First-principles data

Task: estimate the Boltzmann equation in r2SCAN result for trigonal Li2ScMgSnSb (space group P3m1, No. 156).
Answer: relative coherence contribution to the lattice thermal conductivity at 300 K (BTE, r2SCAN) 8.25 % and average phonon linewidth-to-frequency ratio at 300 K from the Boltzmann transport equation with r2SCAN 3.92 %

Q: What does HSE06 give for triclinic Fe3Al2Si3 (space group P-1, No. 2)?
A: The lattice contribution to the a-axis thermal conductivity at 300 K (HSE06 + BTE) is 13.33 W m-1 K-1, the κ_lat along the b axis at 300 K from the phonon Boltzmann equation in HSE06 is 14.31 W m-1 K-1, the κL,c (300 K, BTE, HSE06) is 13.39 W m-1 K-1, the phonon mean-free-path at a normalised accumulated thermal conductivity of 0.5 at 300 K (Peierls–Boltzmann equation, HSE06) is 56.6 nm, the mean lattice contribution to the thermal conductivity at 300 K with all elements monoisotopic (Boltzmann equation, HSE06) is 13.99 W m-1 K-1 and the 4ph share of the total scattering rate of heat-carrying phonons at 300 K (HSE06 phonon BTE) is 3.0 %.

Task: estimate the r2SCAN+rVV10 result for rhombohedral KIrSe2 (space group R-3m, No. 166).
Answer: calculated VBM–CBM gap 1.23 eV

Q: What does Boltzmann transport with scattering in proportion to the density of states (r2SCAN's bands fitted to HSE06's, with spin-orbit coupling) give for trigonal PtSeS (space group P3m1, No. 156) (temperature: 600, bands: hse06, doping: 20)?
A: The Seebeck coefficient at 600 K and an electron concentration of 10²⁰ cm⁻³ with a scattering rate proportional to the density of states is -168 μV/K and the p-type Seebeck coefficient S (10²⁰ cm⁻³, 600 K, DOS-proportional scattering) is 131 μV/K.

Task: estimate the PBEsol result for Ti2AlC MAX phase (space group P63/mmc).
Answer: 300 K nanowire resistivity for a square cross section 8 nm on a side 17.0 uOhm cm

Q: What does r²SCAN give for the (110) surface of CoO2 (space group Pnma)?
A: The electron work function is 7.18 eV.

Task: estimate the r²SCAN result for V3Cr3GaGe (space group Ia-3).
Answer: bulk elastic modulus 111 GPa

Q: What does Boltzmann equation in r2SCAN give for tetragonal K4PbGe3 (space group P-4b2, No. 117)?
A: The off-diagonal share of κ_lat at 300 K with the r2SCAN meta-GGA is 62 %, the lattice thermal conductivity anisotropy ratio κ_max/κ_min at 300 K (BTE, r2SCAN) is 1.22, the r2SCAN BTE phonon thermal conductivity κph in the direction of poorest heat conduction at 300 K is 0.22 W m-1 K-1, the r2SCAN average phonon linewidth-to-frequency ratio at 300 K is 6.7 % and the r2SCAN BTE lattice thermal conductivity at 300 K, averaged over x, y and z is 0.25 W m-1 K-1.

Task: estimate the DD-r2SCANH result for hexagonal KLiO2 (space group P63/mmc, No. 194).
Answer: difference between the lowest direct and fundamental band gaps (E_dir − Eg) in DD-r2SCANH 0.00 eV

Q: What does AMSET without the carriers' screening of phonons (r2SCAN's bands fitted to HSE06's, with spin-orbit coupling) give for monoclinic BaSn3S4 (space group Pm, No. 6)?
A: The μh (AMSET, 600 K) is 19 cm2/V·s, the (S²σ)_max for hole doping (AMSET, T = 600 K) is 4.5 μW/(cm K²), the AMSET thermopower at 600 K for 10¹⁹ cm⁻³ hole doping is 311 μV/K, the peak p-type ZT at 600 K with an assumed lattice thermal conductivity is 0.24, the second-best-axis μp at 600 K computed with AMSET is 24 cm2/V·s and the inverse hole lifetime due to polar phonons in the impurity-free crystal at 600 K is 192.0 per ps.

Q: What does r2SCAN+rVV10 give for the (0 0 1) monoclinic InAl5Sb6 surface (space group Cm, No. 8)?
A: The specific surface energy is 0.61 J m-2.

Task: estimate the LDA result for the (0001) hexagonal HgInPb3Bi surface (space group P-6, No. 174).
Answer: specific surface energy 0.45 J m-2

Task: estimate the r²SCAN result for monoclinic Al3BS6 (space group P21/c, No. 14).
Answer: formation energy per atom -1.02 eV atom⁻¹

Q: What does r²SCAN give for rock-salt CaPo (temperature: 300)?
A: The κL along c at 300 K (r2SCAN-BTE) is 7.99 W m-1 K-1.

Task: estimate the r²SCAN result for triclinic YTiRuO6 (space group P1, No. 1).
Answer: highest magnetic moment on any atom 1.40 μ_B, spontaneous magnetization 0.00 T and ferromagnetic stabilization energy relative to the lowest competing magnetic order -41 meV per magnetic atom

Task: estimate the r²SCAN result for the (02-27) rhombohedral Nb3Mo4 surface (space group R-3m, No. 166).
Answer: specific surface energy 3.31 J m-2

Q: What does r²SCAN give for the (1 0 1) orthorhombic V2Mn5Co2Ga3 surface (space group Immm, No. 71)?
A: The specific surface energy is 2.03 J m-2.

Q: What does HSE06 give for orthorhombic HfO2 (space group Pbcn, No. 60) (temperature: 300, grain: 20)?
A: The κL along the highest-κL direction (BTE, HSE06, 300 K) is 16.30 W m-1 K-1, the mean lattice contribution to the thermal conductivity at 300 K with all elements monoisotopic (Boltzmann equation, HSE06) is 14.45 W m-1 K-1, the 4ph share of the total scattering rate of heat-carrying phonons at 300 K (HSE06 phonon BTE) is 3.0 %, the phonon mean-free-path at a normalised accumulated thermal conductivity of 0.5 at 300 K (Peierls–Boltzmann equation, HSE06) is 48.0 nm, the lattice contribution to the a-axis thermal conductivity at 300 K (HSE06 + BTE) is 16.03 W m-1 K-1 and the κ_lat along the b axis at 300 K from the phonon Boltzmann equation in HSE06 is 10.75 W m-1 K-1.
Measurements on HfO2 (monoclinic, P21/c) find a thermal conductivity of 1.14 W/(m K).

Q: What does an independent-particle absorption spectrum (r2SCAN+D4, shifted to HSE06's gap) give for monoclinic GeS (space group C2/m, No. 12)?
A: The calculated absorption onset offset E_onset − Eg is 0.63 eV, the birefringence Δn at 589 nm is 0.972 and the refractive index at 589 nm is 3.23.
When GeS (Pnma) is measured, the refractive index is 3.267 (at 589 nm).

Task: estimate the r2SCAN+rVV10 result for the (01-13) trigonal Sr3La3Bi2Se4 surface (space group P-3m1, No. 164).
Answer: specific surface energy 0.70 J m-2

Task: estimate the HSE06 result for monoclinic SrNb2N4 (space group P21/m, No. 11).
Answer: magnetization M 0.00 μ_B/atom

Q: What does r²SCAN give for orthorhombic Bi2SnS4 (space group Pnma, No. 62)?
A: The calculated lowest direct bandgap is 1.08 eV.

Q: What does HSE06 give for orthorhombic Mg3CdSb8 (space group C222, No. 21)?
A: The calculated VBM–CBM gap is 1.26 eV.

Q: What does r2SCAN+D4 give for B2SeS (space group P-3m1)?
A: The bulk elastic modulus is 51 GPa.

Task: estimate the Boltzmann equation in r2SCAN+U result for cubic Mg3NiO4 (space group Pm-3m, No. 221) (temperature: 300).
Answer: mean relative phonon linewidth at 300 K (BTE, r2SCAN+U) 0.86 % and relative contribution of phonon coherences to the lattice thermal conductivity at 300 K (BTE, r2SCAN+U) 1.60 %

Task: estimate the perturbation theory (r2SCAN) result for trigonal CsNa2Sn3Sb3 (space group P3m1, No. 156) (temperature: 600, bands: hse06, carriers: electrons, doping: 19).
Answer: high-frequency dielectric constant ε∞ used in the AMSET calculation 11.2

Q: What does Boltzmann equation in the hybrid HSE06 give for rhombohedral BeBPS (space group R3m, No. 160) (temperature: 300)?
A: The average lattice thermal conductivity at 300 K from the Boltzmann transport equation (HSE06) is 236.15 W m-1 K-1, the κL along the lowest-κL direction (HSE06, 300 K) is 195.0 W m-1 K-1, the anisotropy factor κ_lat(max)/κ_lat(min) at T = 300 K from the BTE with the HSE06 hybrid functional is 1.31, the mean ratio of phonon linewidth to phonon frequency at 300 K from the Boltzmann equation with HSE06 force constants is 0.20 % and the relative coherence contribution to the lattice thermal conductivity at 300 K (BTE, HSE06) is 0.05 %.

Q: What does HSE06 give for rhombohedral MoBO3 (space group R-3c, No. 167)?
A: The calculated lowest direct bandgap is 3.29 eV, the calculated SOC-corrected band gap is 3.07 eV and the volumetric mass density is 5.16 g/cc.

Q: What does r²SCAN give for orthorhombic W2RuB6 (space group Cmcm, No. 63)?
A: The mean atomic volume is 9.3 Å³ per atom.

Task: estimate the r2SCANh result for rhombohedral PbTiO3 (space group R3m, No. 160) (remark: without LO-TO splitting).
Answer: highest optical phonon frequency at Γ 595 1/cm
In experiments on PbTiO3 (tetragonal perovskite, P4mm), the highest zone-centre phonon is 626.8 cm⁻¹ (ceramic, 300 K, unpolarised Raman).

Task: estimate the PBEsol result for Al2WCN2 (space group P3m1) (wavelength: 555, thickness: 200).
Answer: yellowness (b*) -9, metric chroma (C*) 9, solar-weighted absorptance of a planar surface 61 %, luminous transmittance in daylight (200 nm film) 6 %, spectral bandwidth of optical hyperbolicity 0.67 eV and reflectance difference between polarizations at 555 nm 15 points

Q: What does r2SCAN+rVV10 give for cubic RbBaHgAs (space group F-43m, No. 216)?
A: The volumetric mass density is 6.30 g/cc and the cohesive energy is 2.45 eV atom⁻¹.